Q: What does DFT-HSE06 give for K2Ge2O3 (R-3m)?
A: The computed band gap is 2.14 eV.

Task: estimate the HSE06+D3 result for wurtzite InAs (P63mc).
Answer: computed band gap 0.64 eV
As measured, InAs (wurtzite, P63mc) has a band gap of 0.44 eV (nanostructure, 300 K, polarized photocurrent spectroscopy).

Q: What does DFT-r2SCAN give for LiZrGe (P-62m)?
A: The computed band gap is 0.00 eV.

Q: What does DFT-HSE06 give for Sr2(CO3)(SeO3) (P21/m)?
A: The computed band gap is 5.93 eV.

Q: What does DFT-HSE06 give for rubidium tribromide (RbBr3) (Pnnm)?
A: The computed band gap is 3.37 eV.

Task: estimate the DD-r²SCANH with spin-orbit coupling result for K3BAs2 (C2/c).
Answer: computed band gap 2.76 eV

Task: estimate the DFT-HSE06 result for Rb3AuPb4 (Imm2).
Answer: computed band gap 0.45 eV

Task: estimate the DFT-HSE06 result for AgZnScS3 (R3m).
Answer: computed band gap 1.94 eV

Task: estimate the DFT-r2SCAN result for Pb6TlS7 (R-3).
Answer: computed band gap 0.28 eV

Task: estimate the DFT-HSE06 result for LiVWO6 (Cm).
Answer: computed band gap 4.40 eV

Q: What does DFT-HSE06 give for TlLiHPO3 (C2)?
A: The computed band gap is 5.14 eV.

Task: estimate the DD-r²SCANH with spin-orbit coupling result for Cu2LiRbI4 (I222).
Answer: computed band gap 4.69 eV

Task: estimate the DFT-r2SCAN result for FeTlO2 (I-42d).
Answer: computed band gap 2.24 eV

Task: estimate the DFT-HSE06 result for lead carbodiimide (PbCN2) (C2/m).
Answer: computed band gap 2.17 eV

Q: What does DFT-HSE06 give for AlHg2PSe2 (Imm2)?
A: The computed band gap is 1.06 eV.

Task: estimate the DFT-r2SCAN result for Fe8Ti3ZrSi4 (Pm-3m).
Answer: computed band gap 0.77 eV

Task: estimate the DD-RSH-CAM with spin-orbit coupling result for AlInN2 (Pmc21).
Answer: computed band gap 2.89 eV
In experiments on Al0.5In0.5N (alloy, wurtzite, P63mc), the optical gap is 2.56 eV (film, sputtered on sapphire, degenerate n-type 10^20-10^21 cm-3, Burstein-Moss shifted).

Task: estimate the DFT-HSE06 result for caesium lithium molybdate (CsLiMoO4) (I-4).
Answer: computed band gap 6.02 eV
In the lab, CsLiMoO4 (F-43m) shows an optical gap of 4.2 eV (single crystal, optical absorption edge).

Task: estimate the DFT-HSE06 result for BaPoO3 (Imma).
Answer: computed band gap 0.34 eV

Task: estimate the DFT-HSE06 result for ZrTl4S4 (P-1).
Answer: computed band gap 2.08 eV

Task: estimate the DFT-r2SCAN result for FeScB4 (Cmmm).
Answer: computed band gap 0.00 eV

Q: What does DFT-HSE06 give for GaAlN2 (Pna21)?
A: The computed band gap is 4.40 eV.

Q: What does GW (G0W0 from r²SCAN) give for NbInK2S4 (I-42m) (start: r²SCAN)?
A: The computed band gap is 2.66 eV.

Q: What does DD-r²SCANH with spin-orbit coupling give for MgLuCsS3 (Cmcm)?
A: The computed band gap is 4.70 eV.

Q: What does DFT-HSE06 give for nitrate of potash (KNO3) (P6322)?
A: The computed band gap is 5.04 eV.

Q: What does DFT-r2SCAN give for NaAlF4 (Cmcm)?
A: The computed band gap is 7.74 eV.

Q: What does DD-r²SCANH with spin-orbit coupling give for Cu3Rb3As2 (R-3m)?
A: The computed band gap is 2.43 eV.

Task: estimate the DFT-HSE06 result for hexagonal antiperovskite BiBa3N.
Answer: computed band gap 1.41 eV

Task: estimate the DFT-HSE06 result for AcLiAsH (P-6m2).
Answer: computed band gap 2.02 eV

Task: estimate the r²SCAN+rVV10 result for RhNa3F6 (Fm-3m).
Answer: computed band gap 2.74 eV

Task: estimate the DFT-HSE06 result for Nb2O5 (C2).
Answer: computed band gap 3.74 eV
When Nb2O5 (phase not stated) is measured, the band gap is 3.4 eV (n-type).

Task: estimate the DD-r²SCANH with spin-orbit coupling result for NbCuCs2Te4 (Fddd).
Answer: computed band gap 2.13 eV